Calculated properties

Experiment gives unstrained WB (I41/amd) a volume of 10.27 Å³/atom (diffraction). HSE06 predicts that β-WB (space group Cmcm) (+0.5% uniaxial strain along [001]) has a volume of 10.3 Å³/atom. PET-MAD-S 1.6+D3(BJ) (machine-learned potential) gives ordered BCl0.5Br2.5 (space group Pm, monoclinic) (at 8 GPa) a volume of 21.0 Å³/atom. PET-OMAD-S (machine-learned potential) predicts that Al1 Na1 S2 (space group R-3m, rhombohedral) has a volume of 17.8 Å³/atom. GFN1-xTB (tight binding) gives Sn3Si5 (space group R3m) (at 4 GPa) a volume of 24.4 Å³/atom. Experimentally, V2O5 (Pmmn) has a volume of 12.91 Å³/atom (diffraction). r²SCAN+rVV10 predicts that α-V2O5 has a volume of 12.3 Å³/atom. vdW-DF-cx predicts that Cu2InAlS3Se (space group P1) has a volume of 20.8 Å³/atom. r²SCAN gives Pd1 V1 (space group Pmma, orthorhombic) a volume of 13.9 Å³/atom. SCAN+rVV10 predicts that Cs2 F6 Ga1 Rb1 (space group R-3, rhombohedral) (remark: doubtful) has a volume of 18.7 Å³/atom. TM predicts that Ca2 Pd1 (space group I4/mmm, tetragonal) has a volume of 27.7 Å³/atom. MACE-MPA-0 (machine-learned potential) gives K2PbSnCl6 (space group R3) a volume of 34.0 Å³/atom. PET-MAD-S 1.6 (machine-learned potential) predicts that Ag1 F6 Fr2 Ga1 (space group Fm-3m, cubic) has a volume of 18.2 Å³/atom. GGA-PBEsol gives Ag1 Au5 Fr2 S4 (space group P-1, triclinic) a volume of 29.6 Å³/atom. rev-vdW-DF2 predicts that Ca1 Mg1 N4 Sr2 Zn2 (space group Amm2, orthorhombic) has a volume of 17.2 Å³/atom. rev-vdW-DF2 gives ordered In0.8Ga0.2P (space group I-4, tetragonal) a volume of 25.2 Å³/atom. When unstrained Ca (Fm-3m) is measured, the volume is 43.63 Å³/atom (299 K, diffraction). MEAM (force field) predicts that fcc Ca (space group Fm-3m) (-1.5% uniaxial strain along [111]) has a volume of 43.2 Å³/atom. GGA-PBEsol gives ordered MgS0.25Se0.5Te0.25 (space group Pmm2, orthorhombic) a volume of 26.8 Å³/atom.